First-principles data

GGA-PBEsol gives rock-salt hafnium nitride (remark: without LO-TO splitting) a highest Γ-point phonon frequency of 503 cm-1.
GGA-PBEsol predicts that TiWN (space group I4_1md, #109) (remark: without LO-TO splitting) has a highest Γ-point phonon frequency of 650 cm-1.
PET-OMAD-S (machine-learned potential) predicts that ordered Cd0.5Zn0.5Te (space group R3m, #160) (remark: without LO-TO splitting) has a highest Γ-point phonon frequency of 178 cm-1.
GGA-PBEsol gives MoSTe (space group F-43m, #216) (remark: without LO-TO splitting) a highest Γ-point phonon frequency of 429 cm-1.
GGA-PBEsol gives AgLi (space group I4_1/amd, #141) (lattice parameters set to AgAl values) (remark: without LO-TO splitting) a highest Γ-point phonon frequency of 351 cm-1.
PET-OMAD-S (machine-learned potential) predicts that AlB2-type hafnium diboride (remark: without LO-TO splitting) has a highest Γ-point phonon frequency of 762 cm-1.
DFT-LDA gives LiAg2Al (space group Fm-3m, #225) (remark: without LO-TO splitting) a highest Γ-point phonon frequency of 378 cm-1.
PET-OMAD-S (machine-learned potential) gives Rb2PdC2 (space group P-3m1, #164) (remark: without LO-TO splitting) a highest Γ-point phonon frequency of 1812 cm-1. When it is measured, the highest zone-centre phonon is 1842 cm⁻¹ (powder, Raman).
PBE+D3(BJ) gives LiI (space group Fm-3m) (remark: without LO-TO splitting) a highest Γ-point phonon frequency of 154 cm-1. In experiments on LiI (Fm-3m), the highest zone-centre phonon is 144 cm⁻¹ (film, far-infrared transmission).
PBE+D3 gives fluorite-type AuGa2 (P = 5 GPa) (remark: without LO-TO splitting) a highest Γ-point phonon frequency of 170 cm-1.
GGA-PBEsol predicts that PtCuAl2 (space group P2/m, #10) (remark: without LO-TO splitting) has a highest Γ-point phonon frequency of 363 cm-1.
CHGNet 0.3.0 (machine-learned potential) gives L12 PdCu3 (biaxially strained by +1.6% in the (001) plane) (remark: without LO-TO splitting) a highest Γ-point phonon frequency of 191 cm-1.
r2SCAN meta-GGA gives MoWC (space group Pmn2_1, #31) (remark: without LO-TO splitting) a highest Γ-point phonon frequency of 692 cm-1.
GGA-PBEsol predicts that RuIr (space group P4/mmm, #123) (remark: without LO-TO splitting) has a highest Γ-point phonon frequency of 179 cm-1.
GGA-PBEsol predicts that O3-lithium cobalt oxide (remark: without LO-TO splitting) has a highest Γ-point phonon frequency of 586 cm-1. Experimentally, it has a highest zone-centre phonon of 595 cm⁻¹ (rhombohedral layered, Raman spectroscopy).
PET-MAD-S 1.6 (machine-learned potential) predicts that AlB2-type titanium diboride (space group P6/mmm, #191) (ε_[1-100] = +2.4%, uniaxial) (remark: without LO-TO splitting) has a highest Γ-point phonon frequency of 802 cm-1.
GGA-PBEsol gives B3 beryllium sulfide (P = 3 GPa) (remark: without LO-TO splitting) a highest Γ-point phonon frequency of 602 cm-1.
GGA-PBE predicts that rock-salt SrSe (space group Fm-3m) (remark: without LO-TO splitting) has a highest Γ-point phonon frequency of 131 cm-1. Measurements on it find a zone-centre TO phonon of 141 cm⁻¹.
GGA-PBEsol predicts that löllingite (iron diarsenide) (P = 10 GPa) (remark: without LO-TO splitting) has a highest Γ-point phonon frequency of 378 cm-1.
r2SCAN meta-GGA predicts that hexagonal close-packed lutetium (P = 2 GPa) (remark: without LO-TO splitting) has a highest Γ-point phonon frequency of 136 cm-1.
SevenNet-0 (machine-learned potential) gives MgGeN2 (magnesium germanium nitride) (space group R-3m, #166) (remark: without LO-TO splitting) a highest Γ-point phonon frequency of 657 cm-1.
GGA-PBE predicts that ordered RuGe0.5Si0.5 (space group P4/mmm, #123) (remark: without LO-TO splitting) has a highest Γ-point phonon frequency of 392 cm-1.
GGA-PBEsol predicts that hexagonal close-packed osmium (remark: without LO-TO splitting) has a highest Γ-point phonon frequency of 222 cm-1.
GGA-PBEsol gives AuCu3-type ScGa3 (remark: without LO-TO splitting) a highest Γ-point phonon frequency of 257 cm-1.